With LDA, we obtain for Cs2ClI in R-3m a lattice constant a of 4.990 Å, a lattice constant c of 24.79 Å, a density of 3.989 g/cm³, a mean distance to the nearest neighbour of 3.478 Å and a shortest distance between two atoms of 3.405 Å.

Calculations on Hf substituting for Nb in NbMoN2 in Pmm2 (site fraction 1/8) with r2SCAN yield a lattice constant a of 2.855 Å, a lattice constant b of 2.916 Å, a lattice constant c of 5.045 Å, a mean distance from the doped site to its 6 nearest neighbours of 2.232 Å and a change in volume per atom of 0.504 %.

Calculations on a nanosheet of ordered Al0.5Ga0.5Se with PET-MAD-S 1.6 (machine-learned potential) (remark: doubtful: the cell and its end members may not have kept one structure) yield an energy of mixing from GaSe and AlSe as such sheets of -16.38 meV/atom.

With PBE, we obtain for ordered Ta0.5Nb0.5Ru(110) in P4/mmm (slab thickness = 8.5 Å) a calculated band gap of 0.00 eV.

With PBE+D3(BJ), we obtain for a nanosheet of 1T-tantalum(IV) sulfide in P-3m1 (4L) a density of states within about 0.2 eV of the Fermi level of 0.483 states/eV per atom.

Calculations on CsCl-type LaHg(110) in Pm-3m (slab thickness = 16.6 Å) with PBE yield a mean distance to the nearest neighbour of 3.329 Å, a distance between the film's outermost nuclei of 13.80 Å and a shortest distance between two atoms of 3.248 Å.

With PBEsol, we obtain for the (111) surface of Cu2O in Pn-3m (4.9 Å film) an ionization energy of 5.22 eV. In experiments on the (111) surface of Cu2O (Pn-3m), the ionisation energy is 5.62 eV (cuprite, simple cubic, (111) face, 300 K, photoemission with 6 eV laser light).

Calculations on ZnCr2O2Se2 in Cm with WC yield a calculated widest gap near the Fermi level of 0.297 eV and a calculated gap between filled and empty levels of 0.297 eV.

Calculations on Sn substituting for Ti in ilmenite cobalt(II) titanate (site fraction 1/8) with r2SCAN yield a net spin moment of the cell of 24 μB and a largest spin moment on one atom of 2.545 μB.

Calculations on a sheet of Pb3SnO4 in Pm (2 layers) with r2SCAN (remark: doubtful) yield an ionization energy of 5.17 eV.

Calculations on Hf substituting for Ta in ordered Ta0.5Nb0.5N in Cmc21 (site fraction 1/8) with r2SCAN+D3(BJ)+SOC (remark: doubtful: it includes the strain energy of another functional's geometry) yield a substitution energy of -0.23 eV.

Calculations on a nanosheet of PdZrWS6 in Cm (1L nanosheet) with PBE+D3(BJ) yield a mean distance to the nearest neighbour of 2.405 Å, a height between the outermost atoms of 3.707 Å, a lattice constant a of 3.259 Å and a lattice constant b of 18.21 Å.

Calculations on a nanosheet of AuAlSe2 in Pmn21 (1L nanosheet) with PBE+D3 (remark: doubtful) yield an ionization energy of 5.18 eV.

Calculations on ordered Sc0.8Al0.2N(100) in C2/m (slab thickness = 18.0 Å) with optB86b-vdW (remark: doubtful: it includes the strain energy of another functional's geometry) yield a surface energy of 3.82 J/m².

Calculations on Te substituting for I in cesium hexaiodostannate (Cs2SnI6) in Fm-3m (site fraction 1/24) with PBE (remark: doubtful: the moment doesn't fit the electron count, so bands are partly filled on this k-mesh) yield a calculated gap between filled and empty levels of 0.000 eV.

Calculations on a thin (0001)-oriented layer of aluminum oxide (Al2O3) (ca. 13 Å thick) with PBEsol yield a calculated band gap of 4.91 eV.

Calculations on N substituting for O in titania-II in Pbcn (site fraction 1/16) with SevenNet-0 (machine-learned potential) yield a substitution energy of 4.38 eV.

Calculations on CuZr2 in I4/mmm with r2SCAN yield a density of states within about 0.2 eV of the Fermi level of 0.570 states/eV per atom and a mean Fermi velocity of 4.104 10⁵ m/s.

With PBEsol, we obtain for TaNbO5 in Pmn21 a calculated smallest direct gap of 2.599 eV.

Calculations on C54 titanium digermanide(010) in Fddd (slab thickness = 4.3 Å) with optB88-vdW yield a work function of 4.82 eV.

Calculations on IrMn in P4/mmm with PBEsol yield a density of states within about 0.2 eV of the Fermi level of 0.960 states/eV per atom, a mean Fermi velocity of 4.957 10⁵ m/s and a spin polarisation near the Fermi level of 12.79 %.

Calculations on a neutral Na vacancy in NaBiF6 in Fm-3m (32-atom cell, from the pure elements) with PBEsol yield a formation energy of 7.54 eV.

With PBE, we obtain for sphalerite-type cadmium telluride(110) (slab thickness = 7.0 Å) a mean distance to the nearest neighbour of 2.816 Å, a distance between the film's outermost nuclei of 5.038 Å and a shortest distance between two atoms of 2.802 Å.

Calculations on Mn2Co3Ni3 in P-4m2 with PET-OMat-S (machine-learned potential) yield a shear modulus (Hill average) of 82.40 GPa, a Young's modulus (Hill average) of 204.4 GPa, an elastic constant C11 of 180.2 GPa, an elastic constant C12 of 84.94 GPa, an elastic constant C13 of 114.6 GPa and an elastic constant C33 of 208.2 GPa.

Calculations on the (001) facet of tin(II) fluoride (SnF2) in P41212 (slab thickness = 6.4 Å) with PBE0@PBE yield a calculated band gap of 4.62 eV.

With r2SCAN, we obtain for a neutral N monovacancy (site 3 of 6) in Ga2AlN3 in Cm (vs. pure elements, 36 atoms/cell) a formation energy of 4.31 eV.

Calculations on Si substituting for As (site 3 of 3) in a sheet of ordered GeAs0.5P0.5 (16.7% Si doping) with LDA (remark: doubtful) yield an ionization energy of 5.47 eV.

Calculations on C substituting for N in 2H-aluminum nitride (4.17% C doping) with r2SCAN yield a net spin moment of the cell of 1 μB and a largest spin moment on one atom of 0.367 μB.

Calculations on LuScP2(110) in P4/mmm (slab thickness = 8.2 Å) with PBE yield a mean distance to the nearest neighbour of 2.663 Å, a distance between the film's outermost nuclei of 5.625 Å and a shortest distance between two atoms of 2.577 Å.

Calculations on a nanosheet of ordered SnSTe0.75Se0.25 in P3m1 (2L) with r2SCAN+D3(BJ) yield a calculated band gap of 0.00 eV.

Calculations on YSc2N3(10-10) in P-3m1 (slab thickness = 5.6 Å) with PBEsol yield a work function of 3.76 eV.

Calculations on Sc substituting for Ti in TiSi3C4 in P-4m2 (site fraction 1/4) with PBEsol yield a substitution energy of 1.17 eV.